Computed values

rubidium indium diselenide (RbInSe2) (I4/mcm), gap: HSE06, wavelength: 589, thickness: 500 / r2SCAN+rVV10 with independent particles and HSE06's gap, where absorption reaches 1 per μm / photon energy at α = 1 × 10⁴ cm⁻¹ 2.75 eV
mcbirneyite (copper(II) orthovanadate) / r2SCAN meta-GGA / volume per atom 11.9 Å3/atom [experiment: volume 11.98 Å³/atom (diffraction)]
RuSc2Si (Fm-3m) / DFT (PBE) / calculated Eg 0.00 eV
W3Mo2Re2C7 (C2) / DFT (PBE) / modulus of rigidity (G) 283 GPa / modulus of elasticity in tension 682 GPa
Sc3Hg4C (R-3m) / r2SCAN meta-GGA / formation energy from the elements -0.44 eV/atom
Tl2HfS3 (P21/m) / r2SCAN meta-GGA / bulk modulus B 28 GPa
V5Sc2O8 (C222) / r2SCAN+U / calculated density 4.91 g/cm³ / energy above the lowest-energy combination of other phases 44 meV atom⁻¹
FeLi3SiO5 (C2) / r2SCAN+U / site magnetic moment (max.) 3.85 μB / μ_0M_s 0.00 T / lowest energy among non-FM spin configurations, referenced to FM -165 meV per magnetic atom
Cu5Li2S5 (P3m1) / r2SCAN meta-GGA / volume per atom 15.9 Å3/atom
LiCo2SnO6 (C2/m) / DFT (PBE) / site magnetic moment (max.) 0.40 μB / μ_0M_s 0.10 T / absolute DOS spin polarization at EF 100 % / lowest energy among non-FM spin configurations, referenced to FM 1 meV per magnetic atom
HfIBr2 (Pm) / HSEsol / formation energy from the elements -1.33 eV/atom
AlB2-type YB2 (P6/mmm) / r2SCAN meta-GGA / calculated density 5.04 g/cm³ / cohesive energy of the solid 6.13 eV/atom / density of states at the Fermi energy 0.28 per eV per atom [experiment: density 5.05 g/cm³ (AlB2 type, calculated from lattice parameters)]
MnCaF5 (C2/c) / DFT (PBE) / calculated density 2.84 g/cm³ / energy above the lowest-energy combination of other phases 54 meV atom⁻¹ / cohesive energy of the solid 4.69 eV/atom
PdBi2 (Pa-3) / r2SCAN meta-GGA / calculated Eg 0.00 eV [experiment: PdBi2 (α, C2/m): band gap 0 eV (a metal, no gap)]
NiScB4 (Cmmm) / PBEsol, Reuss's bound at 300 K / Reuss-averaged bulk modulus at 300 K (PBEsol) 210.9 GPa
scandium niobate (ScNbO4) (P4/nbm) / r2SCAN meta-GGA / net magnetic moment μ 0.00 μB/atom